crystal; symmetry; system; method; V/N [Å3/atom]; experiment
InSiS3; P-31m; -1% biaxial strain in the (0001) plane; vdW-DF3-opt2; 21.4; -
Hf2ZnGa; Fm-3m; -; LDA; 17.0; -
rutile tin dioxide; -; -; HSE12s; 11.8; volume 11.91 Å³/atom (diffraction)
MgY₂F₈; No. 12; uniaxial [010] strain of -1.5%; PET-OMat-S (machine-learned potential); 13.3; -
K₂BeO₂; No. 139; -; LDA; 16.8; -
WRu₂Ni; No. 123; uniaxial [001] strain of -1%; r²SCAN; 13.3; -
MgY₃N; No. 221; -; HSE; 23.2; -
cubic double perovskite Ba₂LuBiO₆; -; -; LDA; 14.9; -